DFT results

Task: estimate the GGA-PBE result for PdSi (palladium monosilicide) (space group Cmmm) (keeping the TiSi lattice).
Answer: density of states within about 0.2 eV of the Fermi energy 0.454 states/eV per atom

Q: What does r²SCAN give for a two-dimensional (2D) nanosheet of TiZrNTe2?
A: The density of states within about 0.2 eV of the Fermi energy is 0.360 states/eV per atom.

Task: estimate the GGA-PBEsol result for W2Nb3 (space group Fmmm).
Answer: density of states within about 0.2 eV of the Fermi energy 0.782 states/eV per atom, Hill shear modulus 79.38 GPa, Young's modulus E in the Hill approximation 213.5 GPa, ν (Hill average) 0.345, longitudinal sound velocity vl (polycrystalline) 5.104 km s⁻¹ and shear sound speed (polycrystalline) 2.482 km s⁻¹

Measurements on PdPb2 (I4/mcm) find a melting point of 735 K.
Task: estimate the GGA-PBEsol result for PdPb2 (space group I4/mcm).
Answer: density of states within about 0.2 eV of the Fermi energy 0.491 states/eV per atom and Tm 735.5 K

Q: What does GGA-PBE give for B20 chromium monosilicide?
A: The density of states within about 0.2 eV of the Fermi energy is 1.063 states/eV per atom.

Task: estimate the GGA-PBE result for BaPb (space group Cmcm) (+0.8% (001) biaxial strain).
Answer: density of states within about 0.2 eV of the Fermi energy 0.432 states/eV per atom

Q: What does GGA-PBE give for TaNbMo2P4 (space group P3m1)?
A: The density of states within about 0.2 eV of the Fermi energy is 0.457 states/eV per atom.

Task: estimate the r²SCAN result for AuAlO2 (space group P4/mmm) (remark: doubtful: the average over energy may be far from the value at the Fermi level itself, and can even change the other way).
Answer: density of states within about 0.2 eV of the Fermi energy 0.396 states/eV per atom

Q: What does r2SCAN+rVV10 give for CrB-type nickel monoboride (uniaxial strain ε = +1.5% along [001])?
A: The density of states within about 0.2 eV of the Fermi energy is 0.264 states/eV per atom, the average band velocity magnitude at EF is 5.230 10⁵ m/s, the total energy per atom referenced to zero strain is 1.617 meV atom⁻¹ and the applied uniaxial stress (σ > 0 for tension) is 4.497 GPa.

Task: estimate the DFT-LDA result for AlBAs2 (space group P-3m1).
Answer: density of states within about 0.2 eV of the Fermi energy 0.333 states/eV per atom

Task: estimate the GGA-PBE result for ZnCu3S4 (space group P4mm).
Answer: density of states within about 0.2 eV of the Fermi energy 0.367 states/eV per atom

Q: What does r²SCAN give for MnSnBi (space group Fmmm) ((010) in-plane biaxial strain of -2.25%, no out-of-plane cell relaxation)?
A: The density of states within about 0.2 eV of the Fermi energy is 0.525 states/eV per atom, the DOS spin polarization near EF is -27.24 % and the highest spin moment of any atom is 3.548 μ_B.

Task: estimate the PW91 result for fcc copper.
Answer: density of states within about 0.2 eV of the Fermi energy 0.296 states/eV per atom and average band velocity magnitude at EF 10.99 10⁵ m/s

Task: estimate the AM05 result for NbCr2Si6 (space group C222) (+2% (001) biaxial strain).
Answer: density of states within about 0.2 eV of the Fermi energy 0.428 states/eV per atom

Q: What does GGA-PBEsol give for Au3CdNiSe4 (space group P-43m)?
A: The density of states within about 0.2 eV of the Fermi energy is 0.741 states/eV per atom, the DOS spin polarization near EF is -4.13 % and the highest spin moment of any atom is 0.457 μ_B.

Task: estimate the r²SCAN result for MoVS4 (space group P-6m2).
Answer: density of states within about 0.2 eV of the Fermi energy 0.137 states/eV per atom, DOS spin polarization near EF -53.44 % and highest spin moment of any atom 0.851 μ_B